hybrid DFT (HSE06) gives Mo (space group Fd-3m) a density of electronic states g(E) within roughly 0.2 eV on either side of the Fermi level of 0.801 states/eV per atom.
DFT-PBEsol predicts that Hf2Nb3MoC4 (space group P3m1) (on the lattice of Ti2Nb3MoC4) has a density of electronic states g(E) within roughly 0.2 eV on either side of the Fermi level of 0.635 states/eV per atom.
HSE12s gives BeHg₂Zn₂S₅ (space group #20) a calculated band gap Eg of 1.8 eV.
DFT (r2SCAN) gives Mo3Co2Ni (space group P-6m2) a density of 9.778 g/cm³, an avg. NN distance rNN of 2.628 Å, a cell parameter a of 2.669 Å, a lattice constant c of 12.78 Å and an average Co-site bond length (12 nearest neighbors) of 2.649 Å.
DFT (r2SCAN) predicts that Cd₆S₂SeTe₃ (space group #156) has a hole effective mass mh* harmonically averaged over directions of 0.248 m_e.
PET-OMAD-S (machine-learned potential) predicts that Ca₄ZnCu₅Ga₂ (space group #38) has an average volume per atom of 18 A^3/atom.
DFT-PBEsol predicts that Al₂CS (space group #122) has an average volume per atom of 15 A^3/atom.
EAM (force field) gives MoNi4 (space group R-3m) a lowest optical-branch frequency at the BZ center (negative for an imaginary mode) of 43.48 cm⁻¹.
hybrid DFT (HSE06) gives BeCu2SnSe4 (space group Ama2) (remark: doubtful: it includes the strain energy of another functional's geometry) a relative energy vs. I4̄ ordering of 100.5 meV atom⁻¹.
LDA (VWN) predicts that L12 Fe3Ga (space group Pm-3m) (-1.5% uniaxial strain along [111]) has a total magnetic moment per atom of 1.7 μB/atom.
PET-OMat-S (machine-learned potential) gives La₂Pd₄CuGa₃ (space group #115) an average volume per atom of 20 A^3/atom.
DFT-PBEsol gives WMoNi₂ (space group #123) a lowest optical-branch frequency at the BZ center (negative for an imaginary mode) of 120.0 cm⁻¹.
SevenNet-l3i5 (machine-learned potential) gives Ba2SrTi3O9 (space group Cm) a lowest optical-branch frequency at the BZ center (negative for an imaginary mode) of 68.04 cm⁻¹.
r²SCAN+rVV10 gives ZrMo2O8 (space group P-3m1) (at 3 GPa) a CBM effective mass of 0.86 m_e.
LDA+U predicts that MnZrO₃ (space group #161) has a total magnetic moment per atom of 0.0 μB/atom.
In the lab, Al4SiC4 (hexagonal wurtzite-type Al4SiC4, P63mc) at ambient pressure shows a smallest direct gap of 3.2 eV (phase modulated spectroscopic ellipsometry). DFT (r2SCAN) gives Al4SiC4 (space group P63mc) (at 1.5 GPa) a calculated smallest direct gap of 2.145 eV.